Simulation summary

When PdBe (space group Pnma) is calculated with r²SCAN, the mean atomic volume is 11.2 Å³ per atom. Measurements on PdBe (Pm-3m) find a volume of 11.13 Å³/atom (diffraction). When NiPrSb₂ (space group #129) is calculated with r²SCAN, the volumetric mass density is 7.67 g/cm^3, the E_hull (compound itself excluded from the hull) is 44 meV atom⁻¹ and the density of states at the Fermi energy is 0.57 per eV per atom. We ran r²SCAN on C49 ZrSi₂ and found that its shear modulus is 101 GPa and its modulus of elasticity in tension is 240 GPa. Experiment gives ZrSi2 (Cmcm) a Young's modulus of 263 GPa (293 K). When Ga₃CuP₂S₂ (space group #26) is calculated with HSE06, the theoretical minimum direct band gap is 2.04 eV, the volumetric mass density is 4.20 g/cm^3 and the E_hull (compound itself excluded from the hull) is 15 meV atom⁻¹. We ran r²SCAN on SrRu2O4 (space group P21/m) and found that its volumetric mass density is 6.45 g/cm^3, its E_hull (compound itself excluded from the hull) is 152 meV atom⁻¹, its cohesive energy of the solid is 5.25 eV/atom and its density of states at the Fermi energy is 0.23 per eV per atom. When the (0001) surface of Hf₅Zn₂N₄ (space group #194) (slab: large) is calculated with RPBE, the Ead of H using RPBE is -0.28 eV. We ran r²SCAN on SnIn₅Cu₂Ni (space group #156) (remark: −1.02 eV on another face) and found that its r²SCAN adsorption energy of COOH is -0.51 eV. We ran r2SCAN+rVV10 on the (0001) surface of Pb₂Sb₃O₉Br (space group #147) and found that its semilocal IP is 7.28 eV and its electron affinity (semilocal DFT) is 4.98 eV. We ran G0W0@r2SCAN on HgBa₂Se₂ (space group #132) (start: r²SCAN) and found that its lowest direct QP gap from one-shot GW starting from r2SCAN is 2.35 eV and its minimum direct gap minus fundamental gap from G0W0 on top of r2SCAN is 0.00 eV. We ran r²SCAN on Al₄RhRa (space group #125) and found that its volumetric mass density is 4.92 g/cm^3, its E_hull (compound itself excluded from the hull) is 244 meV atom⁻¹, its cohesive energy of the solid is 3.85 eV/atom and its density of states at the Fermi energy is 0.45 per eV per atom. We ran r²SCAN on FeSi15H14 (space group P1) and found that its K0 is 25 GPa. When NiIr2Pt6 (space group Immm) is calculated with r²SCAN, the magnetization M is 0.35 μB per atom. We ran r2SCAN+rVV10 on Ga₂Li₅SbSe₈ (space group #111) and found that its volumetric mass density is 4.10 g/cm^3, its E_hull (compound itself excluded from the hull) is 33 meV atom⁻¹ and its cohesive energy of the solid is 3.35 eV/atom. We ran r²SCAN on Zr₂NaO₂ (space group #166) and found that its E_form is -2.19 eV/atom. When NbZrTe₄ (space group #63) is calculated with r2SCAN+D4, the mean atomic volume is 29.6 Å³ per atom. We ran r2SCAN with independent particles and HSE06's gap on GaTe (space group #160) (gap: HSE06, wavelength: 589, thickness: 500) and found that its spread of the absorption onset energy E_onset between polarisations is 0.88 eV, its optical absorption coefficient α at 589 nm is 1.03 per μm, its theoretical maximum solar cell efficiency for a film 500 nm thick is 15.1 % and its high-frequency dielectric constant ε∞ in the independent-particle approximation is 8.33. When GaTe (C2/m) is measured, the electronic permittivity is 6.2.